DFT results

* Nb6Mo5W [Imm2]: r²SCAN atomic volume 16.7 Å³/atom
* Sn4S2TeSe [Pm]: r²SCAN+rVV10 atomic volume 27.4 Å³/atom
* Ir4N [Pm-3m, no. 221]: optB86b-vdW atomic volume 13.4 Å³/atom
* ScAlPAs [R3m, no. 160], -0.5% equibiaxial strain in (11-20): PET-MAD-S 1.6 (machine-learned potential) atomic volume 24.4 Å³/atom
* LaPd2SbAs [Cmcm, no. 63]: GGA-PBEsol atomic volume 20.7 Å³/atom
* Ti2WGe2Si4 [C222, no. 21]: r²SCAN atomic volume 14.3 Å³/atom
* BaMgAg2Si [I-4m2, no. 119]: PET-MAD-S 1.6 (machine-learned potential) atomic volume 23.7 Å³/atom
* SnSi3CGe3 [P3m1, no. 156]: HSE atomic volume 19.9 Å³/atom
* NiZnGa [Pmmm]: r²SCAN atomic volume 14.8 Å³/atom
* ScPt7 [Fm-3m, no. 225]: HSE12+SOC atomic volume 15.4 Å³/atom
* TiTaRu4Al2 [P4/mmm, no. 123]: LAK atomic volume 14.7 Å³/atom
* GaAlNP [R3m], at 4 GPa: r²SCAN atomic volume 15.0 Å³/atom
* BaCaSbF [P4/nmm, no. 129]: r²SCAN+SOC atomic volume 29.7 Å³/atom
* TiS2 [R3m]: rVV10 atomic volume 19.6 Å³/atom; vs measured: TiS2 (C2/m): volume = 39.12 Å³/atom (diffraction)
* MnCuGa [P6_3/mmc, no. 194], +1.6% equibiaxial strain in (11-20): GGA-PBEsol atomic volume 12.9 Å³/atom
* Mn8N [Fm-3m, no. 225]: HISS (remark: doubtful) atomic volume 17.4 Å³/atom
* Mg6ZnO7 [R-3m, no. 166], at p = 2 GPa: PET-OMat-S (machine-learned potential) atomic volume 9.6 Å³/atom
* Ba3SrTa2O9 [P-3m1, no. 164], -1.2% equibiaxial strain in (10-10): TM atomic volume 15.4 Å³/atom; vs measured: unstrained Ba3SrTa2O9 (P63/mmc): volume = 16.34 Å³/atom (diffraction)
* MgCdZnO3 [P3m1], -0.75% uniaxial strain along [1-100]: r²SCAN atomic volume 13.2 Å³/atom
* InGa3N4 [P-43m, no. 215]: PET-MAD-S 1.6+D3(BJ) (machine-learned potential) atomic volume 12.2 Å³/atom
* Hg3ZnTe4 [Pm]: r²SCAN atomic volume 33.7 Å³/atom
* In3SbAs2 [I-4m2, no. 119]: GGA-PBEsol atomic volume 30.3 Å³/atom
* Fe3Si (triiron silicide) [Fm-3m, no. 225], ε_[110] = -3.6%, uniaxial: r²SCAN atomic volume 11.2 Å³/atom; vs measured: unstrained Fe3Si (Fm-3m): volume = 11.34 Å³/atom (diffraction)
* MoGaO4 [Cmmm]: r²SCAN atomic volume 10.4 Å³/atom